Simulation summary

| Formula | Space group | System | Theory | Volume [A^3/atom] | measured |
|---|---|---|---|---|---|
| Co3PtNi2 | P2/m | +1.5% uniaxial strain along [010] | EAM (force field) | 11.5 | - |
| AgMg2F5 | Cmcm, No. 63 | - | PET-MAD-S 1.6 (machine-learned potential) | 12.3 | - |
| ordered Mg0.5Cd0.5Ag | P4/mmm, No. 123 | - | HISS | 18.8 | Mg0.5Cd0.5Ag (Fm-3m): volume 18.29 Å³/atom (diffraction) |
| LuKTe2 | P63/mmc, No. 194 | - | HSE06 hybrid DFT | 34.8 | - |
| Pb2TiCaO6 | F-43m, No. 216 | - | GGA-PBEsol | 13.2 | - |
| TaSr2NO3 | Immm, No. 71 | ε_biax = +3% in the (001) plane | N12 | 15.0 | - |
| beryllium oxide | Fm-3m, No. 225 | - | HSE06 hybrid DFT | 5.9 | BeO (P63mc): volume 6.90 Å³/atom (diffraction) |
| MoTi3C4 | I4/mmm, No. 139 | - | r2SCAN+SOC | 10.1 | - |